Compound & Symmetry & Case & Functional & Remark & Result & measured \\
\hline
BaS2 & C2/c & neutral Ba vacancy, 24-atom cell & r²SCAN & - & calculated width of the largest electronic gap close to E$_F$ 1.689 eV; calculated occupied-unoccupied gap 0.000 eV & BaS2 (C2/c): optical gap 2.7 eV (give or take 0.1, taken as an indirect gap, at room temperature, from a Tauc plot of transmittance, on a polycrystalline film) \\
tetragonal BaClBr & P4/nmm & V$_{\mathrm{Br}}^{0}$, 24-atom cell & HSE06@PBE & - & calculated width of the largest electronic gap close to E$_F$ 4.303 eV; calculated occupied-unoccupied gap 0.648 eV; total spin moment per cell 0.999 Bohr magnetons; largest single-site spin moment (m$_{max}$) 0.018 Bohr magnetons & - \\
W2Se3Te & P-3m1 & - & r2SCAN+rVV10 & - & calculated width of the largest electronic gap close to E$_F$ 0.792 eV; calculated occupied-unoccupied gap 0.792 eV & - \\
hexagonal NaSnN & P6$_3$mc & Sb$_{\mathrm{Sn}}$, 12.5% Sb & r2SCAN+D3(BJ) & - & calculated width of the largest electronic gap close to E$_F$ 1.271 eV; calculated occupied-unoccupied gap 0.000 eV & - \\
cubic SrTiO$_3$ & Pm$\bar{3}$m & Nb$_{\mathrm{Ti}}$, 1 in 8 & PBEsol & - & calculated width of the largest electronic gap close to E$_F$ 1.897 eV; calculated occupied-unoccupied gap 0.000 eV & undoped SrTiO3 (cubic perovskite, Pm-3m): band gap 3.2 eV \\
trigonal InGa$_3$S$_4$ & P3m1 & P$_{\mathrm{S}}$ (site 2 of 4), 1 in 16 & HSE06 & - & calculated width of the largest electronic gap close to E$_F$ 1.279 eV; calculated occupied-unoccupied gap 0.175 eV; total spin moment per cell 0.998 Bohr magnetons; largest single-site spin moment (m$_{max}$) 0.219 Bohr magnetons & - \\
trigonal InGa$_3$Se$_2$S$_2$ & P3m1 & S$_{\mathrm{Se}}^{0}$ (site 2 of 2), 32-atom cell & PBE+D4 & - & calculated width of the largest electronic gap close to E$_F$ 0.867 eV; calculated occupied-unoccupied gap 0.867 eV & - \\
BiSb3Se3Te3 & - & neutral Se-on-Sb antisite (next to 1 Se and 5 Te) in a sheet, 20-atom cell & HSE06 & doubtful: a missing or small moment may come from starting with too little spin, or none & calculated width of the largest electronic gap close to E$_F$ 0.426 eV; calculated occupied-unoccupied gap 0.000 eV; total spin moment per cell 0.000 Bohr magnetons; largest single-site spin moment (m$_{max}$) 0.000 Bohr magnetons & - \\